Computed values

ErAsTe in Pnma was studied in r2SCAN+rVV10 (remark: 4f moments left out), where its net magnetic moment μ equals 0.00 μB/atom. Within r2SCAN, Fe14GaSi in P4/mmm, no. 123 is found to have a net magnetic moment μ of 2.31 μB/atom. Hg2SeS in R3m was studied in r2SCAN+rVV10, where its net magnetic moment μ equals 0.00 μB/atom. Tl-2212 (TBCCO-2212) was studied in r2SCAN, where its net magnetic moment μ equals 0.00 μB/atom. Y3CuGeSe7 in P6_3, no. 173 was studied in r2SCAN, where its net magnetic moment μ equals 0.00 μB/atom. Within r2SCAN+rVV10, Cd4OS3 in Pmn2_1, no. 31 is found to have a net magnetic moment μ of 0.00 μB/atom. Experimentally, SrFeO3 (Pm-3m) has a saturation moment per atom of 0.7 μB (in a saturating field, 4 K, pulsed-field magnetization along [111]). Within r2SCAN+rVV10, cubic perovskite strontium ferrate(IV) is found to have a net magnetic moment μ of 0.78 μB/atom. Fe13Ge2 in C2/m, no. 12 was studied in r2SCAN, where its net magnetic moment μ equals 2.22 μB/atom. Within r2SCAN, Y5P4Se in Immm, no. 71 is found to have a net magnetic moment μ of 0.00 μB/atom. Pr24Mg7Ti in P4/mmm, no. 123 was studied in r2SCAN (remark: 4f moments left out), where its net magnetic moment μ equals 0.00 μB/atom. Within r2SCAN+U, Ba7CaW16O48 in C2/m, no. 12 (remark: the magnetic order is undecided) is found to have a net magnetic moment μ of 0.22 μB/atom. Hf8C3N4 in C2/m, no. 12 was studied in r2SCAN, where its net magnetic moment μ equals 0.00 μB/atom.